DFT results

Within HSE06, CeCl₂F₆ (P1̄, triclinic) is found to have a calculated bandgap energy of 2.3 eV.
LiSr₃TaO₆ (R3̄c, rhombohedral) was studied in r2SCAN, where its mass density equals 5.85 g/cm³, its signed distance to the hull of all other phases (positive above) equals -19 meV atom⁻¹ and its cohesive energy equals 5.99 eV/atom.
Li₂MoO₃(TeO₃) (R3, rhombohedral) was studied in HSE06, where its calculated smallest valence-to-conduction band separation at the same k-point equals 3.66 eV.
SrLaIn2As3 (P21/m) was studied in r2SCAN+rVV10, where its mass density equals 5.64 g/cm³, its signed distance to the hull of all other phases (positive above) equals 33 meV atom⁻¹ and its cohesive energy equals 4.00 eV/atom.
zinc-blende InP (F-43m) was studied in a calculation of effective masses (r2SCAN on HSE06's structure, without spin-orbit coupling), where its smallest principal effective mass of holes equals 0.48 m_e, its hole effective mass in the heaviest direction equals 0.48 m_e, its splitting between the top two valence bands at the VBM equals 0.00 eV, its closest approach in energy of the next band to the lowest conduction band in the vicinity of the CBM equals 3.23 eV, its closest approach in energy of the top valence band to the next lower band around the VBM equals 0.00 eV and its r2SCAN mean effective mass m* of the heavier carrier type equals 0.48 m_e. Experimentally, it has a hole mass of 0.56 m_e (300 K).
NiCuH₂ (R3̄m, rhombohedral) was studied in r2SCAN, where its net magnetic moment μ equals 0.0 Bohr magnetons per atom.
Within r2SCAN, TiCo₂Ni (P4/mmm, tetragonal) is found to have a largest site-resolved magnetic moment of 1.36 μB, a saturation magnetic polarisation J_s of 0.46 T and a magnitude of the spin polarisation of the Fermi-level density of states of 88 %.
Within r2SCAN+rVV10, indium monotelluride (InTe) (F4̄3m, cubic) is found to have a mass density of 4.82 g/cm³, a signed distance to the hull of all other phases (positive above) of 340 meV atom⁻¹, a cohesive energy of 2.67 eV/atom and an electronic density of states at the Fermi level N(E_F) of 0.91 per eV per atom. Experiment gives InTe (tetragonal, I4/mcm) a density of 6.29 g/cm³.
Within r2SCAN, Ta₃TeSe₅ (P3m1, trigonal) is found to have a net magnetic moment μ of 0.0 Bohr magnetons per atom.
Within r2SCAN, Lu₂In (P6₃/mmc, hexagonal) is found to have a formation energy of -0.4 eV/atom.
YSn₃Sb₄ (Pm3̄m, cubic) was studied in PBEsol, where its formation energy equals -0.2 eV/atom.
Within HSE06, Lu₂Se₂ClF (Cmcm, orthorhombic) is found to have a calculated bandgap energy of 3.2 eV.
Pr2Rh3Ge (R-3m) was studied in r2SCAN+rVV10 (remark: 4f moments left out), where its net magnetic moment μ equals 0.0 Bohr magnetons per atom.
Within r2SCAN+rVV10, defect chalcopyrite zinc indium selenide is found to have a net magnetic moment μ of 0.0 Bohr magnetons per atom.
Cs₆W₂MoO₁₂ (Fddd, orthorhombic) was studied in HSE06, where its calculated bandgap energy equals 6.1 eV.
CaNiSi (Pnma, orthorhombic) (no spin) was studied in r2SCAN+rVV10, where its formation energy equals -0.6 eV/atom.
Within r2SCAN, Hf4ON4 (I4/m) (wavelength: 633, thickness: 10) is found to have an a* (+ red, − green) of -3, a CIELAB b* of 50, a metric chroma (C*) of 50, a flat-surface solar absorptance of 48 %, a visible light transmission (VLT) at 10 nm film thickness of 62 % and a spectral bandwidth of optical hyperbolicity of 0.05 eV.
Within PBEsol, NaTbTl4Pb2 (I4/mmm) (remark: 4f moments left out) is found to have a net magnetic moment μ of 0.0 Bohr magnetons per atom.
K₃NaHfTe₄ (Pnma, orthorhombic) was studied in HSE06, where its calculated bandgap energy equals 3.0 eV.
Within time-dependent LDA, EuSnCl₄ (P4/mmm, tetragonal) is found to have a TDDFT principal electron energy-loss peak position of 17.6 eV.
Within r2SCAN, Pb₃TeO₄I₂ (Amm2, orthorhombic) is found to have a net magnetic moment μ of 0.0 Bohr magnetons per atom.
Rh2HgBi3 (Fmm2) was studied in PBEsol with the coupling to phonons, where its γ equals 9.37 mJ/(mol K²).
CoInO3 (R3c) was studied in r2SCAN+U, where its mass density equals 7.17 g/cm³ and its signed distance to the hull of all other phases (positive above) equals 114 meV atom⁻¹.
ZrTa2C2 (R-3m) was studied in PBEsol, where its resistivity ρ at 300 K equals 15 uOhm cm.
Li₂PdH₃ (Cmcm, orthorhombic) was studied in r2SCAN, where its atomic volume equals 8 A^3/atom.
IrI₄F₂ (I4/mmm, tetragonal) was studied in r2SCAN, where its photon-energy span of the optically clear window above the lowest-lying plasmon mode equals 1.05 eV, its spectral bandwidth of optical hyperbolicity equals 1.73 eV, its metric chroma (C*) equals 2, its L* equals 72, its a* (+ red, − green) equals -1 and its CIELAB b* equals -2.
CuAuCl₄ (C2/c, monoclinic) was studied in r2SCAN, averaged at 300 K, where its ⟨m_h*⟩ equals 12.78 m_e.
Within r2SCAN, of the electrons alone, NaMgP (P4/nmm, tetragonal) is found to have a refractive index (RI) of 2.434 and a birefringence Δn of 0.216.
spinel MgSc2Se4 (Fd-3m) was studied in r2SCAN+rVV10, where its electron density-of-states effective mass equals 0.53 m_e, its minimum directional electron effective mass equals 0.57 m_e, its heaviest principal electron mass equals 0.57 m_e, its energy separation to the next conduction band at the CBM equals 0.21 eV, its valence-band DOS effective mass equals 1.94 m_e and its smallest principal effective mass of holes equals 0.83 m_e.
Within HSE06, barium tellurite (BaTeO₃) (R3m, rhombohedral) is found to have a calculated smallest valence-to-conduction band separation at the same k-point of 2.23 eV. In the lab, BaTeO3 (P21/m) shows a smallest direct gap of 3.8 eV (powder, diffuse reflectance).
Li2CuVS4 (P-42m) was studied in r2SCAN+rVV10, where its mass density equals 2.33 g/cm³, its signed distance to the hull of all other phases (positive above) equals 21 meV atom⁻¹ and its cohesive energy equals 4.13 eV/atom.
KLiCdSe₂ (P3m1, trigonal) was studied in r2SCAN+rVV10, where its formation energy equals -1.2 eV/atom.